NbTi4Mo in No. 156 by PET-OMat-S (machine-learned potential) => B_0 131 GPa
VF2Cl2 in No. 13 by rVV10 (remark: without LO-TO splitting) => highest-frequency Γ mode without LO–TO splitting 582 1/cm
Ga4N3P in No. 156 by HSEsol => DOS within ~0.2 eV of E_F 0.039 states/eV per atom
AgIrZn2 in No. 119, on the lattice of MgIrZn2 by LDA => DOS within ~0.2 eV of E_F 0.437 states/eV per atom, mean carrier speed at the Fermi energy 5.990 10⁵ m/s
W6PtAl in Pm-3 by r²SCAN => volume 15.5 Å³/atom
La2ScInO6 in No. 148 by PBEsol => volume 13.5 Å³/atom
In2GaAlAs4 in No. 160 by r²SCAN (remark: without LO-TO splitting) => highest-frequency Γ mode without LO–TO splitting 364 1/cm
LiBeP in R-3m by GW (G₀W₀@PBEsol) => theoretical minimum vertical band gap 3.135 eV
InAlWO6 in No. 163 by HISS => theoretical energy gap 4.83 eV
Ni5PtCo2 in No. 139 by PBEsol => DOS within ~0.4 eV of E_F 1.363 states/eV per atom, spin polarization near the Fermi level -68.35 %, G_H 114.1 GPa, Hill Young's modulus E_H 294.5 GPa, maximum phonon frequency at Γ (simulation cell) 302.2 1/cm, maximum spin magnetic moment on a single atom 1.741 μ_B
SrRhSn in No. 129 by HSE06 => volume 25.8 Å³/atom
Sb2S2Se in No. 166, -2.25% biaxial strain in the (0001) plane, other dimensions held by optB86b-vdW => direction-averaged in-plane stress σ_ip (positive for tension) -2.966 GPa
Li2CdSnS4 in No. 121, +3% biaxial strain in the (001) plane, other dimensions held by HSE06 => theoretical minimum vertical band gap 2.766 eV; vs observed: unstrained Li2CdSnS4 (Pmn21): band gap 3.26 eV (powder, diffuse reflectance)
Sc2CuAgSe4 in No. 8 by HSE06 => mean nearest-neighbour (NN) distance of copper for a coordination number of 5 2.609 Å, mean nearest-neighbour (NN) distance of silver for a coordination number of 5 2.668 Å
TaAuAl in No. 107 by WC => formation enthalpy -0.26 eV atom⁻¹
B2 iron monosilicide by sX-LDA => DOS within ~0.4 eV of E_F 0.076 states/eV per atom
CoB in Pnma, -1.5% biaxial strain in the (010) plane by PBEsol (remark: without LO-TO splitting) => highest-frequency Γ mode without LO–TO splitting 693 1/cm
Nb3Rh in No. 223, +1% biaxial strain in the (111) plane by PBEsol (remark: without LO-TO splitting) => highest-frequency Γ mode without LO–TO splitting 280 1/cm
rubidium orthovanadate in No. 215 by LAK => formation enthalpy -2.31 eV atom⁻¹
Na2Ga2Se3Te in No. 5 by PBEsol => static k value 10.0
AuGa4AlSb6 in P3m1 by HISS+SOC => theoretical energy gap 0.00 eV
HfAuIn in No. 216 by HSE06 (remark: doubtful: it includes the strain energy of another functional's geometry) => formation enthalpy -0.48 eV atom⁻¹
KSeO2H in No. 11 by SevenNet-0 (machine-learned potential) (remark: without LO-TO splitting) => highest-frequency Γ mode without LO–TO splitting 1941 1/cm
ScPtPd2 in No. 123 by mBEEF => DOS within ~0.2 eV of E_F 0.700 states/eV per atom, mean carrier speed at the Fermi energy 3.770 10⁵ m/s
Ag2HgSnS4 in No. 121 by HSE06 => theoretical energy gap 1.05 eV; vs observed: Ag2HgSnS4 (wurtzite-stannite, Pmn21): band gap 1.32 eV
Sc4BiSb3Te4 in No. 107 by PBEsol => formation enthalpy -0.82 eV atom⁻¹
SrYCuSe3 in Cmcm by r²SCAN => effective mass of electrons 0.63 mₑ
Cu2CdSiS2Te2 in No. 5, +1% uniaxial strain along [001] by HSE06 => longest Si bond length in the first coordination shell 2.164 Å, mean strain normal to the load axis -0.374 %
ZrSn2S4Se2 in Cm, +1.5% biaxial strain in the (010) plane by PET-OMat-S+D3(BJ) (machine-learned potential) => volume 24.1 Å³/atom
MoN2F4 in No. 2, at 4 GPa by PBEsol+SOC => net magnetic moment μ 0.29 μB/atom
Li4OBrI in No. 107 by PBEsol => minimum optical phonon frequency ω_min at the Γ point (imaginary modes negative) 71.53 1/cm
rock-salt calcia in No. 225, +3.6% shear strain between [110] and [001] by LDA => E_strain 4.370 meV per atom, shear component of the stress tensor 2.942 GPa